Simulation summary

| formula | symmetry | case | measured | functional | cell volume per atom [A^3/atom] |
|---|---|---|---|---|---|
| sulvanite-type Cu3TaSe4 | - | - | - | PET-MAD-S 1.6 (machine-learned potential) | 22.8 |
| orthorhombic SrSbBr | Fdd2 | - | - | PET-MAD-S 1.6 (machine-learned potential) | 35.4 |
| rhombohedral ZnSiN2 | R3m | - | - | PET-OMAD-S+D3(BJ) (machine-learned potential) | 10.3 |
| hexagonal HfW3C2 | P63/mmc | - | - | vdW-DF-cx | 13.3 |
| trigonal Cd2STe | P3m1 | - | - | Stillinger-Weber (force field) | 29.1 |
| cubic NiSi2 | Fm-3m | - | volume = 13.17 Å³/atom (diffraction) | DFT (PBEsol) | 13.0 |
| cubic VO | Pm-3m | - | VO (Fm-3m): volume = 8.57 Å³/atom (diffraction) | r2SCAN+rVV10 | 9.8 |
| rhombohedral In4PAs3 | R3m | pressurized to 2 GPa | - | DFT (PBEsol) | 26.7 |
| monoclinic Ir2GeSi | P21 | -0.75% (001) biaxial strain | - | DFT (PBE) | 14.1 |
| Mg5Zn2O7 | C2/m | +1.5% uniaxial strain along [010] | - | MACE-MPA-0+D3(BJ) (machine-learned potential) | 9.6 |
| hexagonal WMoN2I2 | P-6m2 | - | - | PBE+D3(BJ) | 15.9 |
| beta-FeB | - | spins antiparallel between neighbouring (010) planes | FeB (Pnma): volume = 8.23 Å³/atom (300 K, diffraction) | revPBE | 8.1 |